Calculated properties

With HSE06, we obtain for the (010) facet of Sb2 Se1 Te2 (space group No. 8) (8.4 Å thick layer) a calculated smallest direct gap of 1.590 eV. In experiments on bulk Sb2 Se1 Te2 (alloy, R-3m), the band gap is 0.24 eV (300 K, infrared transmission).

With LDA, we obtain for the (100) facet of Al1 As1 Pd1 Ti1 (space group No. 31) (5.4 Å thick layer) (remark: doubtful) a work function of 4.66 eV.

With PET-OMat-S (machine-learned potential), we obtain for silicon-site aluminum (Al_Si) in Pd1 Pt1 Si1 (space group No. 216) (sublattice concentration 1/8) a substitution energy of -0.47 eV.

With r²SCAN, we obtain for an ultrathin sheet of Ge1 In2 Te4 a lattice constant a of 4.253 Å and a height between the outermost atoms of 10.36 Å.

Calculations on an ultrathin sheet of S5 Se1 W3 with GGA-PBE (remark: doubtful: it includes the strain energy of another functional's geometry) yield an energy of mixing from WSe2 and WS2 as such sheets of -0.023 meV/atom.

With LDA, we obtain for a (100)-oriented film of ordered TiSi0.5Ge0.5 (thickness t ≈ 7 Å (ordered-cell indices), Nb substitution at the outermost Ti sites) a work function of 4.40 eV.

With GGA-PBEsol, we obtain for the (001) facet of N3 Nb1 Ti2 (space group No. 139) (12.8 Å thick layer) a surface energy of 1.57 J/m2.

With LAK, we obtain for a neutral Sb-on-Al antisite in Al4AsSb3 (space group I-42m) (32-atom cell) a calculated widest gap near the Fermi level of 0.350 eV and a calculated gap between filled and empty levels of 0.122 eV.